First-principles data

Formula  Space group  Case  lab value  Method  Theoretical minimum direct band gap [eV]
RaPtBr$_{6}$ (radium platinum bromide)  R$\bar{3}$m, rhombohedral  -  -  PBE0-1/3  3.352
AlBiO$_{4}$ (aluminum bismuth oxide)  P3$_{1}$21, trigonal  -  -  hybrid DFT (HSE06)  2.985
half-Heusler PtTiGe  F$\bar{4}$3m, cubic  at 12 GPa  -  hybrid DFT (HSE06)  2.732
orthorhombic Ga$_{2}$Se$_{3}$  -  -  Ga2Se3 (α, sphalerite, F-43m): smallest direct gap = 2.1 eV  hybrid DFT (HSE06)  1.725
beta-cristobalite SiO$_{2}$  I$\bar{4}$2d, tetragonal  +3.6% shear strain between [110] and [001]  unstrained SiO2 (P42/mnm): optical gap = 8.75 eV (single crystal, 290 K, optical absorption threshold)  hybrid DFT (HSE06)  7.669
LiAgAl$_{2}$Te$_{4}$ (lithium silver aluminum telluride)  I$\bar{4}$, tetragonal  -  -  hybrid DFT (HSE06)  2.720
Cs$_{2}$CaCdSb$_{2}$ (cesium calcium cadmium antimonide)  P$\bar{4}$m2, tetragonal  -  -  hybrid DFT (HSE06)  1.318
NaRb2TlF6  R-3  -2.25% biaxial strain in the (0001) plane  -  DD-r2SCANH  8.995
MgZnSn$_{2}$As$_{4}$ (magnesium zinc tin arsenide)  Pc, monoclinic  on the lattice of MgZnGe2As4  -  M06-SX  1.623
barium hexafluorostannate (BaSnF6)  No. 166  -  -  LDA+SOC  4.991
intermetallic Be$_{4}$IrAl  F$\bar{4}$3m, cubic  -  -  DFT-PBEsol  1.035
GeSiO4  Cmmm  -2% biaxial strain in the (001) plane  -  r2SCANh  5.314
TlBa$_{2}$O$_{3}$Br  P4/nmm, tetragonal  -  -  DD-r2SCANH  2.869
Mg2Sn3S3Se2  R-3m  -  -  hybrid DFT (HSE06)  0.621
BaAcGaO$_{4}$ (barium actinium gallium oxide)  I4mm, tetragonal  -  -  hybrid DFT (HSE06)  4.652
LuAlO$_{3}$ (lutetium aluminum oxide)  Pmc2$_{1}$, orthorhombic  -  -  HISS+SOC  6.863